crystal & symmetry & system & experimental value & functional & remark & result \\
\hline
D022 Pd$_3$In (100) surface & - & 4.1 Å film & - & PBEsol & - & E$_{vac}$ − E$_F$ 4.82 eV \\
dhcp cobalt metal (0001) surface & - & 18.2 Å film & - & LDA & - & DOS near E$_F$ (about ±0.2 eV) 0.939 states/eV per atom; spin polarization P close to the Fermi level -63.75 %; max. atomic spin moment m$_s$ 1.682 μB \\
CoFe & - & thin (010)-oriented layer, about 10 Å thick ({110} on the underlying cubic axes) & - & PBE & - & DOS near E$_F$ (about ±0.2 eV) 0.879 states/eV per atom; spin polarization P close to the Fermi level -66.40 %; max. atomic spin moment m$_s$ 2.876 μB \\
Ag$_2$TaNbO$_6$ (11$\bar{2}$0) surface & No. 148 & 10.9 Å film & - & LDA & - & theoretical smallest direct gap 1.754 eV \\
Sn2SiGeSe8 & - & sheet & - & HSE06@PBE & - & ionization potential 6.19 eV \\
In$_4$AsP$_3$ & No. 215 & - & - & PBE & doubtful & Hill-averaged Poisson ratio 0.278; shear sound speed (polycrystalline) 2.485 km/s; Debye characteristic temperature from elastic data 274.1 K \\
WSSe & No. 160 & two-dimensional crystal, 1 layer & - & LDA & doubtful & electron affinity (EA) 3.45 eV \\
Ge2Si3C3Sn2 & P3m1 & neutral Si vacancy (site 3 of 3), 30-atom cell & - & PBE & doubtful & DOS near E$_F$ (about ±0.4 eV) 0.136 states/eV per atom \\
TiNbRu$_2$ (110) surface & No. 123 & 6.6 Å film & - & PBEsol & - & theoretical band gap E$_g$ 0.00 eV \\
Ni2Cu3Al5 & Cm & (010) surface, 6.0 Å film & - & PBEsol & - & DOS near E$_F$ (about ±0.2 eV) 0.487 states/eV per atom \\
NbMoS4 & Cm & Te substituting for S (site 3 of 4), 1 in 24 & - & r2SCAN+D3(BJ) & - & energy of substitution 1.17 eV \\
W3MoSi8 & Immm & - & - & PBE & - & a-axis lattice constant 4.564 angstrom; unit-cell edge length b 7.869 angstrom; cell length c 9.127 angstrom; mass per unit volume 8.837 g/cc; avg. NN distance r$_{NN}$ 2.609 angstrom; shortest interatomic distance 2.598 angstrom \\
CaGa$_2$ & No. 194 & - & formation enthalpy = -116 kJ/mol, or -0.402 eV per atom (give or take 0.05, at 298 K, by liquid-gallium solution calorimetry) & PBE & - & E$_{form}$ -0.52 eV per atom \\
1T-tantalum disulphide & No. 164 & two-dimensional crystal, 2 layers & - & LDA+SOC & - & theoretical band gap E$_g$ 0.00 eV \\
GaBP$_2$ (100) surface & No. 115 & 12.3 Å film & - & r2SCAN+rVV10 & - & ionization potential 4.90 eV \\
FeSi-type osmium monosilicide (001) surface & No. 198 & 9.6 Å film & - & vdW-DF2 & doubtful: it includes the strain energy of another functional's geometry & surface energy γ 2.16 J/m2 \\
Al$_2$Ru (110) surface & No. 225 & 10.2 Å film & - & LDA & - & avg. NN distance r$_{NN}$ 2.455 angstrom; slab thickness d between the centres of the outermost atoms 8.232 angstrom; shortest interatomic distance 2.426 angstrom \\
palladium & - & neutral Pd$_{\mathrm{i}}$, 27-atom cell & - & r2SCAN & doubtful & DOS near E$_F$ (about ±0.4 eV) 1.448 states/eV per atom \\
LiCuIn2Te4 & I-4 & neutral Li-on-Cu antisite, under +2% of biaxial strain in the (001) plane, 32-atom cell, from the pure elements & - & PBEsol & - & defect formation enthalpy ΔH$_f$ -1.49 eV \\
rutile-type iridium(IV) oxide (100) surface & - & 17.9 Å film & - & optB86b-vdW & - & E$_{vac}$ − E$_F$ 6.27 eV \\
La$_2$CdSnO$_6$ & No. 14 & - & - & PBE & doubtful: it includes the strain energy of another functional's geometry & E$_{form}$ -2.37 eV per atom \\
InGaAl2O6 & R3 & neutral Li interstitial, 40-atom cell, from the pure elements & - & SCAN & doubtful: it includes the strain energy of another functional's geometry & defect formation enthalpy ΔH$_f$ 1.32 eV \\
LaCuCoGe$_2$ (100) surface & No. 119 & 8.3 Å film & - & PET-OMat-S (machine-learned potential) & - & surface energy γ 1.10 J/m2 \\
β-Ge3N4 & P63/m & neutral N vacancy (site 1 of 2), 28-atom cell & - & PBEsol & - & mean outward relaxation of the nearest neighbours around the defect -0.106 angstrom; maximum atomic displacement in the host lattice 0.107 angstrom \\
γ-indium(II) selenide & No. 160 & two-dimensional crystal, 1 layer & - & PBE+D3(BJ) & - & ionization potential 5.99 eV \\
hafnium germanate & No. 69 & - & - & MACE-MPA-0 (machine-learned potential) & - & Debye characteristic temperature from elastic data 211.2 K \\
titanium(IV) oxide (10$\bar{1}$1) surface & No. 152 & 3.9 Å film & bulk TiO2 (anatase, I41/amd): smallest direct gap = 3.5 eV & LDA & - & theoretical smallest direct gap 2.467 eV \\
LaSi$_2$NbO$_8$ (100) surface & No. 119 & 10.3 Å film & - & r2SCAN & doubtful: it includes the strain energy of another functional's geometry & surface energy γ 0.53 J/m2 \\
SiPCl & No. 1 & Te$_{\mathrm{Cl}}$, 1 in 10 & - & r2SCAN+D4 & doubtful: it includes the strain energy of another functional's geometry & energy of substitution 1.76 eV \\
GaAl$_4$P$_5$ & No. 82 & - & - & PBE & doubtful & effective mass of electrons 0.34 m_e \\
Ti$_2$SiGe (010) surface & No. 187 & 3.5 Å film & - & PBEsol & doubtful & DOS near E$_F$ (about ±0.2 eV) 0.462 states/eV per atom \\
RuIr (110) surface & No. 123 & 11.4 Å film & - & PBE & - & DOS near E$_F$ (about ±0.2 eV) 1.194 states/eV per atom \\